## In2 Lu3 Y1 Zn2 (I4mm)
rVV10 results
DOS near E$_F$ (about ±0.4 eV): 0.644 states/eV per atom

## Ag2 S4 Ti1 Zn1 (I$\bar{4}$)
SevenNet-0 (machine-learned potential) results
cell volume per atom: 22.4 Å^3/atom

## In1 O1 Pb3 (Pm$\bar{3}$m)
DFT (PBEsol) results
computed band gap: 0.00 eV

## C1 Ge2 Sn3 (I$\bar{4}$m2), ε_[001] = +1%, uniaxial
PET-OMAD-S (machine-learned potential) results
lowest optical phonon frequency at Γ (imaginary shown as negative): 43.36 cm⁻¹

## Al1 Fe2 Mo1 N1 (P4/mmm)
r2SCAN meta-GGA results
lowest optical phonon frequency at Γ (imaginary shown as negative): 130.8 cm⁻¹

## Ta4 W3 (I4/mmm)
MACE-MPA-0 (machine-learned potential) results
cell volume per atom: 17.2 Å^3/atom

## Cs1 H1 O1 (Cmc2$_1$)
DFT-LDA results
cell volume per atom: 16.3 Å^3/atom

## Mg6TeS5 (Cm)
r2SCAN+D4 results
electron effective mass m*: 0.27 m₀

## B2 TiRu (Pm$\bar{3}$m), ε_[111] = -1.5%, uniaxial
HSE06 hybrid DFT results
remark: without LO-TO splitting
highest-frequency Γ mode without LO–TO splitting: 243 cm⁻¹

## Bi1 Ca1 Cd1 K2 Sb1 (I2$_1$2$_1$2$_1$)
HSE06 hybrid DFT results
maximum phonon frequency at Γ (simulation cell): 203.1 cm⁻¹
ΔH$_{mix}$ relative to K$_2$CaCdSb$_2$ (P$\bar{4}$m2) and K$_2$CaCdBi$_2$ (P$\bar{4}$m2): 1.250 meV atom⁻¹

## As2 Ga3 N1 (I$\bar{4}$m2), +1% (001) biaxial strain
r2SCAN meta-GGA results
unit cell dimension a: 3.792 Å
cell parameter along the c axis: 15.53 Å
density: 5.550 g/cm3
average nearest-neighbor distance ⟨d$_{NN}$⟩: 2.257 Å
shortest bond length from Ga to its first coordination sphere: 2.117 Å
lattice strain Δd/d$_0$ of the (001) planes: -0.954 %

## wurtsalt ZnZrN$_2$, -1.5% (0001) biaxial strain
r2SCAN meta-GGA results
lattice strain Δd/d$_0$ of the (0001) planes: 0.781 %

## Mo2 N1 (R$\bar{3}$m), pressure: 2 GPa
HISS results
computed band gap: 0.00 eV
measured: Mo2 N1 (phase not stated) at ambient pressure: band gap = 0 eV (a metal, no gap)

## Ag1 Cs1 O4 Os1 (I$\bar{4}$)
DFT (PBEsol) results
electron effective mass m*: 0.86 m₀

## VPd2Ni (P4/mmm)
SevenNet-l3i5 (machine-learned potential) results
cell volume per atom: 14.1 Å^3/atom

## CuAlSe2 (P42/m)
r2SCAN meta-GGA results
cell volume per atom: 26.3 Å^3/atom
measured: CuAlSe2 (I-42d): volume = 21.54 Å³/atom (diffraction)

## K2 La2 S1 Se3 (P3m1)
DFT (PBEsol) results
lowest optical phonon frequency at Γ (imaginary shown as negative): 32.19 cm⁻¹
average high-frequency dielectric constant: 5.306
directionally averaged long-wavelength refractive index: 2.304
signed birefringence (n$_ε$ − n$_ω$): -0.322

## Al1 Ni1 Sc2 (P4/mmm), in the unit cell of Sc$_2$NiIn
MS0 results
DOS near E$_F$ (about ±0.2 eV): 0.575 states/eV per atom

## Nb1 Si2 Ta1 W2 (Fmm2)
r2SCAN meta-GGA results
electron-phonon mass enhancement parameter λ: 0.772
electron MFP at 300 K: 2.630 nm

## Al1 Ge2 Sb1 (I$\bar{4}$2d), -0.8% (001) biaxial strain
LAK results
strain energy: 1.146 meV atom⁻¹
average in-plane stress (σ$_{xx}$ + σ$_{yy}$)/2 (tensile > 0): -0.836 GPa

## Cd1 Pd2 Y1 (P6$_3$/mmc), pressure: 9 GPa
DFT (PBEsol) results
DOS near E$_F$ (about ±0.2 eV): 0.474 states/eV per atom

## Fe1 O1 (P4$_2$/mmc)
r2SCAN meta-GGA results
remark: not the ground state; doubtful: the cell isn't fully relaxed; without LO-TO splitting
highest-frequency Γ mode without LO–TO splitting: 699 cm⁻¹
measured: Fe1 O1 (rock salt, Fm-3m): highest zone-centre phonon = 320 cm⁻¹ (inelastic neutron scattering)

## Ca1 Ga1 Ir1 Zn1 (R3m)
DFT-LDA results
remark: doubtful: it includes the strain energy of another functional's geometry
enthalpy of formation: -0.37 eV/atom

## Al1 As5 B1 Ga3 (R3m)
r2SCAN+SOC results
remark: doubtful: it includes the strain energy of another functional's geometry
enthalpy of formation: -0.29 eV/atom

## Al2 Nb1 Ru4 Ti1 (P4/mmm)
PET-OMAD-S (machine-learned potential) results
bulk modulus: 215 GPa

## NaLi2PBr6 (R-3)
r2SCAN meta-GGA results
cell volume per atom: 26.3 Å^3/atom

## Co1 Cu3 Mg2 (R$\bar{3}$m)
DFT (PBEsol) results
DOS near E$_F$ (about ±0.4 eV): 0.871 states/eV per atom
shear modulus (VRH average): 51.66 GPa
Young's modulus (Voigt–Reuss–Hill average): 134.9 GPa
C11: 194.5 GPa
C12: 79.06 GPa
C13: 74.60 GPa

## ScAlNAs (R3m)
BEEF-vdW results
DOS near E$_F$ (about ±0.2 eV): 0.123 states/eV per atom

## Ba3 O4 Zn1 (Cmmm)
DFT (PBEsol) results
enthalpy of formation: -2.08 eV/atom

## Al2 Co2 Ti1 (I4/mmm)
optB86b-vdW results
magnetic moment: 0.50 μB per atom

## B1 Ga1 In1 P3 (Cm)
RPA@r2SCAN results
enthalpy of formation: -0.27 eV/atom

## Cu2 Se2 Si1 Te2 Zn1 (Fmm2)
PBEsol+U results
cell volume per atom: 23.3 Å^3/atom